| Formula | Symmetry | System | Theory | Remark | Highest optical phonon frequency at Γ [cm^-1] | experimental value |
|---|---|---|---|---|---|---|
| ordered Ge0.25Si0.75 | P2/m, #10 | biaxially strained by +2.4% in the (001) plane, cell otherwise fixed | DFT-PBEsol | without LO-TO splitting | 474 | Ge0.25Si0.75 (diamond-type random alloy, Fd-3m): highest zone-centre phonon 502 cm⁻¹ (film, 300 K, Raman scattering) |
| L12 AuCu3 | - | - | CHGNet 0.3.0 (machine-learned potential) | without LO-TO splitting | 179 | - |
| CuAl2 | I4/mmm, #139 | - | PBE+D3(BJ) | without LO-TO splitting | 297 | - |
| SrPbTiSnO6 | P4mm | - | DFT-PBEsol | without LO-TO splitting | 745 | - |
| In2NiAg | F-43m, #216 | - | DFT-PBE | without LO-TO splitting | 141 | - |
| quartz (SiO2) | P3_221, #154 | +1% biaxial strain parallel to (0001) | BKS (force field) | without LO-TO splitting | 1227 | unstrained SiO2 (P3221): highest zone-centre phonon 1157 cm⁻¹ (1.5 K, infrared reflectivity fit) |
| CuPt-ordered InP0.5As0.5 | R3m, #160 | under uniaxial strain of +1% in the [0001] direction, other dimensions fixed | DFT-PBE | without LO-TO splitting | 286 | - |
| ordered AlSe0.75S0.25 | P3m1, #156 | same cell size and shape as Ga4Se3S | SevenNet-0+D3(BJ) (machine-learned potential) | without LO-TO splitting | 481 | - |
| BN | - | ultrathin sheet | r²SCAN+D3(BJ)-ATM | without LO-TO splitting | 1373 | - |
| La2CoVO6 | P4/mmm, #123 | - | PET-OMat-S (machine-learned potential) | without LO-TO splitting | 660 | - |
| AgCuCl2 | P3m1, #156 | - | DFT-r2SCAN | without LO-TO splitting | 260 | - |
| wurtzite CdSe | P63mc | -1.5% uniaxial strain along [0001] | DFT-PBEsol | without LO-TO splitting | 189 | - |
| NaHg3 | Pm-3m, #221 | - | DFT-PBEsol | without LO-TO splitting | 155 | - |
| NiO | - | ultrathin sheet, under an in-plane biaxial strain of +2% | rigid-ion Morse (force field) | without LO-TO splitting | 502 | - |
| CdZnGa4O8 | F-43m, #216 | - | GFN1-xTB (tight binding) | without LO-TO splitting | 531 | - |
| Mg2CdZnO4 | P4/mmm, #123 | -2% biaxial strain parallel to (110) | MACE-MPA-0 (machine-learned potential) | without LO-TO splitting | 587 | - |
| SnSSe | - | ultrathin sheet | DFT-PBEsol | without LO-TO splitting | 327 | - |
| rock-salt TaC | Fm-3m | - | DFT-PBEsol | without LO-TO splitting | 561 | - |
| TiIrAl | P3m1, #156 | - | PET-OMat-S (machine-learned potential) | without LO-TO splitting | 335 | - |
| A7 Sb | - | uniaxial strain ε = -2.25% along [1-100] | WC | without LO-TO splitting | 141 | unstrained Sb (A7 (Sb-I), R-3m): highest zone-centre phonon 149.8 cm⁻¹ (300 K, Raman spectroscopy) |
| NbSSe | - | ultrathin sheet | PET-OMat-S (machine-learned potential) | without LO-TO splitting | 351 | - |
| corundum-type In2O3 | - | - | PET-MAD-S 1.6 (machine-learned potential) | without LO-TO splitting | 611 | highest zone-centre phonon 590.3 cm⁻¹ (powder, room-temperature Raman scattering) |
| ScTaO4 | I-4m2 | - | MACE-MPA-0+D3(BJ) (machine-learned potential) | without LO-TO splitting | 651 | - |
| Cs2CuBiF6 | Fm-3m, #225 | - | MACE-MPA-0 (machine-learned potential) | without LO-TO splitting | 378 | - |